Nb2O2F3 (space group C2/c, #15); DFT (r2SCAN); mean linear CTE at room temperature 3.1 10⁻⁶/K; mean coefficient of linear thermal expansion from 300 to 1000 K 4.3 10⁻⁶/K; full-QHA average linear expansion coefficient α at room temperature 3.1 10⁻⁶/K; mode-averaged Grüneisen parameter ⟨γ⟩ at room temperature 0.36; rate of pressure rise with temperature at constant volume at room temperature 0.93 MPa/K; relative volume increase due to zero-point motion 0.55 % of volume
Ti6C2N (space group P4_2/mnm, #136); DFT (r2SCAN); mean linear CTE at room temperature 5.4 10⁻⁶/K; mean coefficient of linear thermal expansion from 300 to 1000 K 6.7 10⁻⁶/K; full-QHA average linear expansion coefficient α at room temperature 5.5 10⁻⁶/K; electronic part of the thermal expansion 0.1 10⁻⁶/K; mode-averaged Grüneisen parameter ⟨γ⟩ at room temperature 1.26; rate of pressure rise with temperature at constant volume at room temperature 3.2 MPa/K
zinc-blende GaN (space group F-43m); DFT (r2SCAN); mean linear CTE at room temperature 3.8 10⁻⁶/K; mean coefficient of linear thermal expansion from 300 to 1000 K 5.4 10⁻⁶/K; full-QHA average linear expansion coefficient α at room temperature 3.9 10⁻⁶/K; mode-averaged Grüneisen parameter ⟨γ⟩ at room temperature 0.87; rate of pressure rise with temperature at constant volume at room temperature 2.2 MPa/K; relative volume increase due to zero-point motion 0.69 % of volume [experiment: GaN (2H, P63mc): linear thermal expansion coefficient 5.6 10⁻⁶/K]
monoclinic perovskite LaVO3; r2SCAN+U; mean linear CTE at room temperature 9.3 10⁻⁶/K; mode-averaged Grüneisen parameter ⟨γ⟩ at room temperature 1.75; rate of pressure rise with temperature at constant volume at room temperature 4.8 MPa/K; relative volume increase due to zero-point motion 0.69 % of volume; mean atomic volume Vat (T = 300 K) 12.29 Å^3/atom; density at room temperature 6.43 g/cc [experiment: volume 12.05 Å³/atom (diffraction)]
wurtzite InAs; r2SCAN+rVV10; mean linear CTE at room temperature 5.0 10⁻⁶/K; mean coefficient of linear thermal expansion from 300 to 1000 K 5.3 10⁻⁶/K; full-QHA average linear expansion coefficient α at room temperature 5.1 10⁻⁶/K; mode-averaged Grüneisen parameter ⟨γ⟩ at room temperature 0.63; rate of pressure rise with temperature at constant volume at room temperature 0.88 MPa/K; relative volume increase due to zero-point motion 0.30 % of volume [experiment: InAs (F-43m): linear thermal expansion coefficient 5.3 10⁻⁶/K (298 K), Grüneisen parameter 0.57 (high-temperature value, thermal expansion)]
Sr3SiO5 (space group P4/ncc, #130); DFT (r2SCAN); mean linear CTE at room temperature 9.8 10⁻⁶/K; mean coefficient of linear thermal expansion from 300 to 1000 K 10.9 10⁻⁶/K; full-QHA average linear expansion coefficient α at room temperature 10.2 10⁻⁶/K; mode-averaged Grüneisen parameter ⟨γ⟩ at room temperature 0.76; rate of pressure rise with temperature at constant volume at room temperature 1.7 MPa/K; relative volume increase due to zero-point motion 0.67 % of volume
YAl7N8 (space group Cm, #8); DFT (r2SCAN); mean linear CTE at room temperature 3.4 10⁻⁶/K; mean coefficient of linear thermal expansion from 300 to 1000 K 5.2 10⁻⁶/K; full-QHA average linear expansion coefficient α at room temperature 3.5 10⁻⁶/K; mode-averaged Grüneisen parameter ⟨γ⟩ at room temperature 0.81; rate of pressure rise with temperature at constant volume at room temperature 1.9 MPa/K; relative volume increase due to zero-point motion 0.78 % of volume
Ir6Sn5B2 (space group P-62m, #189); DFT (r2SCAN); mean linear CTE at room temperature 8.7 10⁻⁶/K; mean coefficient of linear thermal expansion from 300 to 1000 K 9.3 10⁻⁶/K; full-QHA average linear expansion coefficient α at room temperature 9.3 10⁻⁶/K; electronic part of the thermal expansion 0.1 10⁻⁶/K; mode-averaged Grüneisen parameter ⟨γ⟩ at room temperature 2.15; rate of pressure rise with temperature at constant volume at room temperature 4.9 MPa/K